First-principles data

We ran DFT-r2SCAN on fluorite-type CoSi2 and found that its cell volume per atom is 12.5 Å^3/atom. In the lab, it shows a volume of 12.87 Å³/atom (diffraction). We ran PET-OMat-S (machine-learned potential) on Hg2STe (P3m1) (P = 1.5 GPa) and found that its cell volume per atom is 30.8 Å^3/atom.